## intermetallic Nb$_3$Ru$_6$MnFe$_2$ (#71)
r²SCAN results
remark: doubtful: the average over energy may be far from the value at the Fermi level itself, and can even change the other way
density of states N(E) averaged over approximately E$_F$ ± 0.4 eV: 0.466 states/eV per atom

## intermetallic LaSn (#11)
r²SCAN results
density of states N(E) averaged over approximately E$_F$ ± 0.4 eV: 0.726 states/eV per atom

## niobium sulfide Nb$_2$S (#129)
rev-vdW-DF2 results
density of states N(E) averaged over approximately E$_F$ ± 0.4 eV: 0.603 states/eV per atom

## CMo$_2$ (#164)
GGA-PBEsol results
density of states N(E) averaged over approximately E$_F$ ± 0.4 eV: 0.504 states/eV per atom

## intermetallic LaY$_2$Al$_9$ (#166)
LDA results
density of states N(E) averaged over approximately E$_F$ ± 0.4 eV: 0.497 states/eV per atom

## Sr2Ag4AlPbGe2 (C2)
AM05 results
density of states N(E) averaged over approximately E$_F$ ± 0.4 eV: 0.356 states/eV per atom

## intermetallic Ca$_2$PdPt$_3$ (#166)
optB88-vdW results
density of states N(E) averaged over approximately E$_F$ ± 0.4 eV: 0.570 states/eV per atom

## MoTaCN (#157)
r²SCAN results
density of states N(E) averaged over approximately E$_F$ ± 0.4 eV: 0.178 states/eV per atom

## WSi$_5$C$_6$ (#156)
MS-PBEl results
density of states N(E) averaged over approximately E$_F$ ± 0.4 eV: 0.178 states/eV per atom

## intermetallic Ta$_5$NbCd$_3$Ag (#38)
LDA results
density of states N(E) averaged over approximately E$_F$ ± 0.4 eV: 0.572 states/eV per atom

## intermetallic Ag$_4$Zn$_2$InGa (#65)
OFR2 results
density of states N(E) averaged over approximately E$_F$ ± 0.4 eV: 0.284 states/eV per atom

## HgMnSeTe (#156)
LDA results
remark: not the ground state
density of states N(E) averaged over approximately E$_F$ ± 0.4 eV: 0.419 states/eV per atom
spin polarisation of the electronic states near the Fermi level: -64.30 %
maximum local spin moment: 4.243 μ_B

## Hf2MoTl (Cmmm)
MS-PBEl results
density of states N(E) averaged over approximately E$_F$ ± 0.4 eV: 0.552 states/eV per atom

## Ta2TiMo9 (Immm)
HSE12s results
density of states N(E) averaged over approximately E$_F$ ± 0.4 eV: 0.494 states/eV per atom
mixing energy relative to TaMo$_3$ and TiMo$_3$ in the Fm$\bar{3}$m structure: -4.396 meV atom⁻¹

## Sr$_2$Ni$_4$SiGe$_3$ (#38)
GGA-PBEsol results
density of states N(E) averaged over approximately E$_F$ ± 0.4 eV: 0.641 states/eV per atom
G$_H$: 42.81 GPa
Young's modulus (Voigt–Reuss–Hill average): 109.5 GPa
highest Gamma-point phonon wavenumber of the calculated cell: 349.8 cm-1
mixing energy relative to SrNi$_2$Si$_2$ and SrNi$_2$Ge$_2$ in the I4/mmm structure: -1.727 meV atom⁻¹
Hill-averaged Poisson ratio: 0.279

## niobium tungsten silicide NbW$_3$Si$_8$ (#47)
AM05 results
density of states N(E) averaged over approximately E$_F$ ± 0.4 eV: 0.220 states/eV per atom

## lanthanum zirconium germanide LaZrGe (#69)
HSE12s results
density of states N(E) averaged over approximately E$_F$ ± 0.4 eV: 1.114 states/eV per atom

## MgCu2O3 (Pmmn)
PBEsol+SOC results
density of states N(E) averaged over approximately E$_F$ ± 0.4 eV: 0.361 states/eV per atom

## hafnium molybdenum silicide Hf$_3$MoSi$_2$ (#10)
HSE06 results
remark: doubtful: the average over energy may be far from the value at the Fermi level itself, and can even change the other way
density of states N(E) averaged over approximately E$_F$ ± 0.4 eV: 0.495 states/eV per atom

## intermetallic MnFe (#59)
PBEsol+SOC results
density of states N(E) averaged over approximately E$_F$ ± 0.4 eV: 1.223 states/eV per atom

## Cd$_2$N$_2$SeS$_5$ (#1)
r²SCAN+D3(BJ) results
density of states N(E) averaged over approximately E$_F$ ± 0.4 eV: 0.170 states/eV per atom
highest Gamma-point phonon wavenumber of the calculated cell: 803.7 cm-1
mixing energy relative to CdNSe$_3$ and CdNS$_3$ in the R$\bar{3}$ structure: -0.748 meV atom⁻¹

## fluorite-type LaH$_2$
r²SCAN results
density of states N(E) averaged over approximately E$_F$ ± 0.4 eV: 0.299 states/eV per atom
direction-averaged ω$_p$: 3.962 eV
⟨ρλ⟩ (orientational average): 17.43 10⁻¹⁶ Ω m²
experimental value: LaH2 (Fm-3m): plasma energy 3.88 eV (film, ellipsometry)

## tantalum niobium tungsten oxide Ta$_2$NbWO$_6$ (#146)
HSE06 results
density of states N(E) averaged over approximately E$_F$ ± 0.4 eV: 0.433 states/eV per atom

## Sb$_2$GaP$_3$ (#146)
HSE06 results
density of states N(E) averaged over approximately E$_F$ ± 0.4 eV: 0.279 states/eV per atom